First-principles data

crystal	space group	case	functional	remark	result	experimental value
LaScSi2O7	No. 5	under 4 GPa pressure	PBE	-	average volume per atom 13 Å^3/atom	-
NiCoIn	No. 194	under 8 GPa pressure	PBE	doubtful	magnetic moment per atom 0.3 μB/atom	-
Sr2IrVO6	No. 87	biaxially strained by +1% in the (110) plane	r2SCAN	-	calculated band gap 0.4 eV	-
LaPbAlHfO6	No. 216	-	HSE03	-	calculated band gap 4.5 eV	-
PbGe7	P3m1	at 4 GPa	PBEsol	-	lattice parameter a 4.014 angstrom; c 13.41 angstrom; crystallographic density Dx 6.353 g cm⁻³; average distance from each atom to its closest neighbor 2.447 angstrom; shortest Pb–X distance (X in the first shell) 2.599 angstrom; longest center-to-vertex distance in the Pb coordination polyhedron 2.653 angstrom	-
Ca4Nb2O9	No. 164	-	r2SCAN	doubtful	orientationally averaged effective hole mass (harmonic average) 1.716 mₑ	-
Nb2MoReSeS7	-	atomically thin sheet	GFN1-xTB (tight binding)	-	calculated band gap 0.0 eV	-
ordered Mo0.5W0.5Se2	No. 187	-	LDA	-	calculated lowest direct bandgap 1.391 eV	Mo0.5W0.5Se2 (alloy, P63/mmc): smallest direct gap = 1.56 eV (optical absorption at room temperature)
aluminum oxide	No. 148	[1-100]–[0001] shear strain: +1.5%	PBEsol	-	total energy per atom referenced to zero strain 0.608 meV atom⁻¹; tangential stress 1.425 GPa	-
FeP2	Pnnm	on the lattice of FeAs2	PBE	-	effective mass of electrons 1.47 mₑ	-
8H-silicon carbide	-	-	PBE	-	effective mass of electrons 0.38 mₑ	SiC (phase not stated): electron mass = 0.6 m_e
BaPtSi3	No. 107	-	PBEsol	-	average volume per atom 19 Å^3/atom	-
InAl2As2Sb	No. 44	uniaxial strain ε = +0.8% along [010]	HSE06	-	calculated band gap 1.4 eV	-
Rb3FeNi2F9	P63/mmc	-	PBE+U	-	heat of formation -2.7 eV per atom	-
tin	No. 221	-	SCAN	-	average volume per atom 28 Å^3/atom	Sn (I41/amd): volume = 27.05 Å³/atom (diffraction)
HfTiO4	R-3m	-	PBE	-	orientationally averaged effective hole mass (harmonic average) 0.654 mₑ	-
tin dioxide	No. 154	-	HSE06@PBE	-	calculated band gap 3.3 eV	SnO2 (phase not stated): band gap = 3.5 eV (approximate value, undoped n-type)
CoPt4Pd3Si8	Pm	+3.6% uniaxial strain along [100]	SCAN	-	density of electronic states g(E) within roughly 0.4 eV on either side of the Fermi level 0.252 states/eV per atom	-
CoMgTi4O8	No. 216	-	WC	-	density of electronic states g(E) within roughly 0.4 eV on either side of the Fermi level 0.752 states/eV per atom; maximum site-projected spin moment 0.001 μ_B	-
LuVCd	No. 42	-	MACE-MPA-0 (machine-learned potential)	doubtful: it relaxed to a cell whose proportions differ from the given one's by over 8%	incompressibility 68 GPa	-
KLi2BN2	I4/mmm	-	HSE06@PBE	-	calculated band gap 4.8 eV	-
PtPd2NiGe4	No. 6	-	PBE	-	shortest Ni–X distance (X in the first shell) 2.441 angstrom; longest center-to-vertex distance in the Ni coordination polyhedron 2.551 angstrom	-
calomel (mercury(I) chloride)	-	biaxially strained by +2% in the (100) plane	HSE06@PBE	-	calculated lowest direct bandgap 3.543 eV	-
Au2GaAlS4	No. 82	under 4.5 GPa pressure	LDA	-	calculated lowest direct bandgap 0.602 eV	-
WMoSe2Te2	Pm	+3.6% shear strain between [100] and [010]	PBE	-	density of electronic states g(E) within roughly 0.4 eV on either side of the Fermi level 0.306 states/eV per atom	-
Ca3FeN3	No. 176	biaxially strained by +0.5% in the (0001) plane	PBEsol	-	average volume per atom 16 Å^3/atom	-
NaCl-type tin monoselenide	-	-	r2SCAN+SOC	-	Voigt–Reuss–Hill shear modulus 31.99 GPa; VRH-averaged elastic modulus E 80.01 GPa; C11 136.3 GPa; C12 12.05 GPa; C44 19.81 GPa	SnSe (Pnma): shear modulus = 9.7 GPa (ultrasonic pulse echo), Young's modulus = 26.4 GPa (ultrasonic pulse echo)
ordered Na0.5Li0.5S	No. 156	(0001) plane strained biaxially by +1.5%, remaining dimensions unchanged	PBE	-	calculated lowest direct bandgap 1.210 eV	-
MgZn4S5	I-4m2	-	PET-MAD-S 1.6 (machine-learned potential)	-	C44 41.98 GPa; VRH Poisson's ratio 0.313; aggregate compressional wave velocity VP 5.546 km/s; polycrystalline transverse sound velocity 2.893 km/s; Debye temperature from elastic constants 354.1 K	-
CoBC	No. 187	-	r2SCAN	-	density of electronic states g(E) within roughly 0.2 eV on either side of the Fermi level 0.443 states/eV per atom; average vF 2.903 10⁵ m/s; spin polarization around the Fermi energy -82.17 %; maximum site-projected spin moment 1.800 μ_B	-
Mn2AsPS6	-	atomically thin sheet, +6% in-plane biaxial strain	HSE06	-	maximum site-projected spin moment 4.323 μ_B	-
ordered Ta0.25Nb0.75	No. 225	biaxially strained by -1% in the (001) plane	PET-OMAD-S (machine-learned potential)	-	total energy per atom referenced to zero strain 1.534 meV atom⁻¹; direction-averaged in-plane stress σip (positive for tension) -1.444 GPa	-